Task: estimate the PBEsol result for α-gallia (+3% (0001) biaxial strain).
Answer: average volume per atom 10.1 Å3/atom
Experiment gives unstrained Ga2O3 (C2/m) a volume of 10.44 Å³/atom (273 K, diffraction).

Task: estimate the PBE0 result for wurtzite InN (P63mc).
Answer: calculated smallest direct gap 1.182 eV
In the lab, it shows a band gap of 0.7 eV (wurtzite, 298 K, approximate).

Q: What does LDA give for an ultrathin sheet of HfSSe?
A: The CBM depth below vacuum is 5.32 eV.

Q: What does PBEsol give for the tantalum niobium carbide TaNbC (P3m1)?
A: The formation energy from the elements is -0.61 eV atom⁻¹.

Task: estimate the PBE+D3(BJ) result for beta-trisilicon tetranitride (starting from the P63/m structure).
Answer: average volume per atom 10.4 Å3/atom
In the lab, Si3N4 (P63/m) shows a volume of 10.39 Å³/atom (200 K, diffraction).

Task: estimate the rev-vdW-DF2 result for GeO (P4/nmm) (at 1 GPa).
Answer: calculated smallest direct gap 1.866 eV

Q: What does r²SCAN+D3(BJ)-ATM give for the magnesium zinc sulfide Mg6ZnS7 (R-3m) (remark: doubtful: it includes the strain energy of another functional's geometry)?
A: The formation energy from the elements is -1.61 eV atom⁻¹.

Q: What does r²SCAN+D3(BJ) give for ordered Hf0.75Zr0.25Se2 (C2/m) (-2% (100) biaxial strain)?
A: The a-axis length is 12.49 angstrom, the cell length b is 7.361 angstrom, the c-axis length is 6.370 angstrom, the mass density is 7.137 g/cc, the mean nearest-neighbor separation is 2.649 angstrom and the shortest Hf–neighbor distance in the first coordination shell is 2.646 angstrom.

Task: estimate the GFN1-xTB (tight binding) result for delta-titanium(III) nitride.
Answer: average volume per atom 9.2 Å3/atom
Measurements on it find a volume of 9.49 Å³/atom (diffraction).

Q: What does r2SCAN give for molybdenum monophosphide (P-6m2) (+2.4% (0001) biaxial strain)?
A: The density of states within about 0.2 eV of the Fermi energy is 0.442 states/eV per atom, the average band velocity magnitude at E_F is 5.627 10⁵ m/s, the elastic strain energy is 19.57 meV atom⁻¹ and the average in-plane stress (tensile positive) is 8.884 GPa.

Task: estimate the PBEsol result for the silver antimonide Ag2Sb (P4/nmm).
Answer: density of states within about 0.2 eV of the Fermi energy 0.369 states/eV per atom

Task: estimate the GFN1-xTB (tight binding) result for GeSi5C6 (P31m).
Answer: CBM effective mass 0.51 m_e

Q: What does PBEsol give for delta′-dititanium nitride (-1.5% (001) biaxial strain)?
A: The out-of-plane strain ε_⊥ for the (001) orientation is 0.872 %.

Q: What does r²SCAN+D3(BJ) give for BiI (Pm-3m)?
A: The formation energy from the elements is 0.14 eV atom⁻¹.
Experiment gives BiI (C2/m) a formation enthalpy of -13.33 kcal/mol (298 K).

Task: estimate the LDA (VWN) result for the Ni-Au-Sn compound NiAuSn8 (C222).
Answer: density of states within about 0.2 eV of the Fermi energy 0.397 states/eV per atom

Task: estimate the PBE result for In2GaSb3 (Imm2).
Answer: formation energy from the elements -0.13 eV atom⁻¹

Q: What does MACE-MPA-0 (machine-learned potential) give for Hf5CN4 (R-3m) (-1.5% (0001) biaxial strain)?
A: The elastic strain energy is 8.455 meV atom⁻¹ and the average in-plane stress (tensile positive) is -7.790 GPa.

Task: estimate the GFN1-xTB (tight binding) result for In2PAs (Pmn21).
Answer: average volume per atom 27.3 Å3/atom

Q: What does LDA give for NbW4 (Fmmm) (-3% uniaxial strain along [010])?
A: The calculated bandgap is 0.00 eV.

Task: estimate the SevenNet-0 (machine-learned potential) result for the iron cobalt nickel boride Fe2CoNiB2 (Cm).
Answer: lowest optical phonon frequency at Γ (imaginary shown as negative) 144.3 cm-1

Task: estimate the PBEsol result for InNbO2S2 (P21).
Answer: lowest optical phonon frequency at Γ (imaginary shown as negative) 66.61 cm-1, ε_∞ (isotropic average) 9.277 and long-wavelength refractive index n_∞ averaged over polarisation directions 3.046

Task: estimate the PBE result for the lanthanum silver tantalum oxide LaAgTa2O7 (I-4m2) (uniaxial strain ∥ [110]: +1%).
Answer: average volume per atom 15.2 Å3/atom

Task: estimate the AM05 result for scandium orthotantalate (P21/c).
Answer: harmonic mean of the directional hole effective masses 2.710 m_e

Task: estimate the PBE+D3 result for GeSiO4 (P21) (-1.2% biaxial strain in the (100) plane).
Answer: CBM effective mass 0.60 m_e

Q: What does r2SCAN give for ordered Al0.5Ga0.5N (P3m1) (-1% (11-20) biaxial strain)?
A: The average volume per atom is 10.7 Å3/atom.

Q: What does LDA give for Hf3CN2 (I4/mmm)?
A: The calculated bandgap is 0.00 eV.

Task: estimate the PBEsol result for lithium hexafluoromanganate(IV) (P-3m1) (biaxially strained by +2% in the (0001) plane, cell otherwise fixed).
Answer: mean nearest-neighbor separation 1.864 angstrom, shortest Li–neighbor distance in the first coordination shell 2.011 angstrom and longest Li–X distance (X = first-shell neighbor) 2.132 angstrom

Task: estimate the LDA result for the hafnium zirconium tungsten fluoride HfZr2WF12 (R-3m) (uniaxial strain ∥ [1-100]: +0.75%).
Answer: c-axis length 23.84 angstrom, mass density 4.886 g/cc, mean nearest-neighbor separation 2.016 angstrom, shortest W–neighbor distance in the first coordination shell 2.017 angstrom, longest W–X distance (X = first-shell neighbor) 2.021 angstrom and average lateral strain -0.406 %

Task: estimate the PBE+U result for the calcium yttrium manganese oxide CaYMn2O6 (Pmn21).
Answer: average volume per atom 11.2 Å3/atom

Task: estimate the PBE result for CuCr4VS8 (F-43m) (remark: not the ground state).
Answer: average volume per atom 17.7 Å3/atom

Task: estimate the PBEsol result for Sr2Ca2As2O (Cmm2) (-1% biaxial strain in the (100) plane).
Answer: CBM effective mass 0.25 m_e

Q: What does LDA give for ordered CsCdBr1.5Cl1.5 (R-3m)?
A: The formation energy from the elements is -1.60 eV atom⁻¹.